DFT results

Calculations on ZnTe [P6$_4$22, hexagonal] with SevenNet-0 (machine-learned potential) yield a shear modulus (Hill average) of 14.08 GPa, a Young's modulus (Hill average) of 38.37 GPa, a Poisson's ratio (Hill average) of 0.363, a longitudinal speed of sound in a polycrystal of 3.299 km/s, a transverse speed of sound in a polycrystal of 1.531 km/s and an elastic Debye temperature of 171.8 K. Measurements on ZnTe (F-43m) find a shear modulus of 23.4 GPa, a Young's modulus of 61.1 GPa, a Poisson's ratio of 0.3 and a longitudinal speed of sound of 3.8 km/s (298 K). Measurements on ZnTe (cubic, F-43m) find a Debye temperature of 225 K (single crystal). Calculations on AlGaPSb [Pm, monoclinic] with PET-OMat-S (machine-learned potential) yield a shear modulus (Hill average) of 35.31 GPa, a Young's modulus (Hill average) of 88.42 GPa, a Poisson's ratio (Hill average) of 0.252, a Vickers hardness (empirical estimate) of 5.332 GPa, a longitudinal speed of sound in a polycrystal of 5.085 km/s and a transverse speed of sound in a polycrystal of 2.927 km/s. Calculations on NiPd$_2$Si$_6$ [Immm, orthorhombic] with SevenNet-l3i5 (machine-learned potential) yield a shear modulus (Hill average) of 12.65 GPa and a Young's modulus (Hill average) of 36.85 GPa. Calculations on hexagonal close-packed Mg with PET-OMat-S (machine-learned potential) yield a shear modulus (Hill average) of 19.68 GPa, a Young's modulus (Hill average) of 48.84 GPa, an elastic constant C11 of 59.50 GPa, an elastic constant C12 of 19.11 GPa, an elastic constant C13 of 17.30 GPa and an elastic constant C33 of 56.54 GPa. Experiment gives Mg (P63/mmc) a shear modulus of 16.2 GPa (polycrystal, drawn, annealed), a Young's modulus of 45 GPa (hcp, 298 K), a C11 of 59.4 GPa (single crystal, 298 K), a C12 of 25.94 GPa (hcp), a C13 of 21.8 GPa (hcp) and a C33 of 61.7 GPa (hcp, single crystal, 298 K). Calculations on Cu$_2$Co [P$\bar{3}$m1, trigonal] with EAM (force field) yield a shear modulus (Hill average) of 55.89 GPa, a Young's modulus (Hill average) of 147.1 GPa, an elastic constant C11 of 235.8 GPa, an elastic constant C12 of 97.40 GPa, an elastic constant C13 of 72.30 GPa and an elastic constant C33 of 245.0 GPa. With PET-OMat-S (machine-learned potential), we obtain for NiPtRu$_2$Si$_4$ [Pm, monoclinic] a shear modulus (Hill average) of 88.25 GPa and a Young's modulus (Hill average) of 228.7 GPa. Calculations on Zn$_2$NiTe$_3$ [Imm2, orthorhombic] with MACE-MPA-0 (machine-learned potential) yield a shear modulus (Hill average) of 16.87 GPa and a Young's modulus (Hill average) of 45.23 GPa. Calculations on SrSc2NbO6 [Pmc21] with MACE-MPA-0 (machine-learned potential) yield a shear modulus (Hill average) of 59.43 GPa, a Young's modulus (Hill average) of 157.6 GPa, a Poisson's ratio (Hill average) of 0.326, a longitudinal speed of sound in a polycrystal of 6.808 km/s, a transverse speed of sound in a polycrystal of 3.460 km/s and an elastic Debye temperature of 500.7 K. With MACE-MPA-0 (machine-learned potential), we obtain for BiNbK$_2$O$_6$ [R3, rhombohedral] a shear modulus (Hill average) of 27.21 GPa, a Young's modulus (Hill average) of 70.64 GPa, an elastic constant C11 of 135.9 GPa, an elastic constant C12 of 69.56 GPa, an elastic constant C13 of 21.52 GPa and an elastic constant C33 of 73.48 GPa. Calculations on InGaAsN [R3m, rhombohedral] with PET-OMAD-S (machine-learned potential) yield a shear modulus (Hill average) of 16.46 GPa, a Young's modulus (Hill average) of 45.94 GPa, an elastic constant C11 of 78.82 GPa, an elastic constant C12 of 59.88 GPa, an elastic constant C13 of 64.23 GPa and an elastic constant C33 of 167.2 GPa. With MACE-MPA-0 (machine-learned potential), we obtain for Co$_3$Fe [P$\bar{3}$m1, trigonal] (P$\bar{3}$m1 ordering, 25% unlike pairs) a shear modulus (Hill average) of 48.78 GPa, a Young's modulus (Hill average) of 132.0 GPa, a highest zone-centre vibration of the computed cell of 234.2 cm⁻¹ and an energy relative to the P-6m2 order of 6.473 meV/atom. Calculations on NiTiSi [P$\bar{6}$2m, hexagonal] with SevenNet-0 (machine-learned potential) yield a shear modulus (Hill average) of 65.59 GPa, a Young's modulus (Hill average) of 175.4 GPa, an elastic constant C11 of 250.0 GPa, an elastic constant C12 of 126.7 GPa, an elastic constant C13 of 151.9 GPa and an elastic constant C33 of 255.4 GPa. Calculations on Ti$_2$N$_2$O [Cmc2$_1$, orthorhombic] with MACE-MPA-0 (machine-learned potential) yield a shear modulus (Hill average) of 25.73 GPa, a Young's modulus (Hill average) of 68.71 GPa, a Poisson's ratio (Hill average) of 0.336, a longitudinal speed of sound in a polycrystal of 6.143 km/s, a transverse speed of sound in a polycrystal of 3.057 km/s and an elastic Debye temperature of 398.3 K. With PET-OMat-S (machine-learned potential), we obtain for zinc-blende GaN a shear modulus (Hill average) of 106.0 GPa, a Young's modulus (Hill average) of 261.9 GPa, an elastic constant C11 of 252.9 GPa, an elastic constant C12 of 121.8 GPa, an elastic constant C44 of 146.2 GPa and a Poisson's ratio (Hill average) of 0.236. When GaN (F-43m) is measured, the C11 is 285 GPa (4.7 K, picosecond acoustics). When GaN (F-43m) is measured, the Young's modulus is 293 GPa (film, Berkovich nanoindentation), the C12 is 149 GPa (film, 515 nm, 295 K, surface Brillouin scattering) and the C44 is 157.7 GPa (film, 515 nm, 295 K, surface Brillouin scattering). When GaN (P63mc) is measured, the shear modulus is 123 GPa (isotropic average of measured elastic constants) and the Poisson's ratio is 0.23 (biaxial strain, survey of literature data, x-ray lattice strain). With MACE-MPA-0 (machine-learned potential), we obtain for GaScCu$_2$O$_4$ [P$\bar{3}$m1, trigonal] a shear modulus (Hill average) of 45.51 GPa, a Young's modulus (Hill average) of 122.3 GPa, an elastic constant C11 of 184.9 GPa, an elastic constant C12 of 76.51 GPa, an elastic constant C13 of 89.39 GPa and an elastic constant C33 of 347.1 GPa. With DFT-PBEsol, we obtain for Ga5P2As2Sb [Imm2] (on the lattice of Al5P2As2Sb) a shear modulus (Hill average) of 42.46 GPa, a Young's modulus (Hill average) of 104.9 GPa, a Poisson's ratio (Hill average) of 0.235, a longitudinal speed of sound in a polycrystal of 4.988 km/s and a transverse speed of sound in a polycrystal of 2.935 km/s. With GFN1-xTB (tight binding), we obtain for Sn$_2$GeSi [P3m1, trigonal] a shear modulus (Hill average) of 21.30 GPa, a Young's modulus (Hill average) of 57.63 GPa, an elastic constant C11 of 94.46 GPa, an elastic constant C12 of 49.35 GPa, an elastic constant C13 of 47.99 GPa and an elastic constant C33 of 108.4 GPa. With PET-MAD-S 1.6 (machine-learned potential), we obtain for Pb$_2$SSe [Fd$\bar{3}$m, cubic] a shear modulus (Hill average) of 24.58 GPa, a Young's modulus (Hill average) of 63.67 GPa, a highest zone-centre vibration of the computed cell of 186.6 cm⁻¹, an energy relative to the R-3m order of -0.005 meV/atom, a Poisson's ratio (Hill average) of 0.295 and a longitudinal speed of sound in a polycrystal of 3.302 km/s. Calculations on Ag$_8$LuRbSb$_4$ [C2/m, monoclinic] with PET-OMAD-S (machine-learned potential) yield a shear modulus (Hill average) of 18.99 GPa and a Young's modulus (Hill average) of 51.38 GPa. Calculations on MnCoPdFe [P4mm] with MACE-MPA-0 (machine-learned potential) yield a shear modulus (Hill average) of 52.51 GPa, a Young's modulus (Hill average) of 139.3 GPa and a Poisson's ratio (Hill average) of 0.326. With SevenNet-0 (machine-learned potential), we obtain for Ba4TiSnO8 [C2/m] a shear modulus (Hill average) of 49.34 GPa, a Young's modulus (Hill average) of 126.0 GPa, a Poisson's ratio (Hill average) of 0.276, a longitudinal speed of sound in a polycrystal of 5.121 km/s, a transverse speed of sound in a polycrystal of 2.846 km/s and an elastic Debye temperature of 371.2 K. With PET-MAD-S 1.6 (machine-learned potential), we obtain for HfMg$_4$N$_4$ [P$\bar{4}$3m, cubic] a shear modulus (Hill average) of 83.37 GPa, a Young's modulus (Hill average) of 206.6 GPa, an elastic constant C11 of 244.8 GPa, an elastic constant C12 of 75.64 GPa, an elastic constant C44 of 82.58 GPa and a Poisson's ratio (Hill average) of 0.239. Calculations on B3AlP3As [P3m1] with GFN1-xTB (tight binding) yield a shear modulus (Hill average) of 79.00 GPa, a Young's modulus (Hill average) of 194.7 GPa, an elastic constant C11 of 236.6 GPa, an elastic constant C12 of 56.12 GPa, an elastic constant C13 of 49.48 GPa and an elastic constant C33 of 313.1 GPa. With MACE-MPA-0 (machine-learned potential), we obtain for Pd3Ag3Sn2 [Pmm2] a shear modulus (Hill average) of 24.19 GPa and a Young's modulus (Hill average) of 66.68 GPa.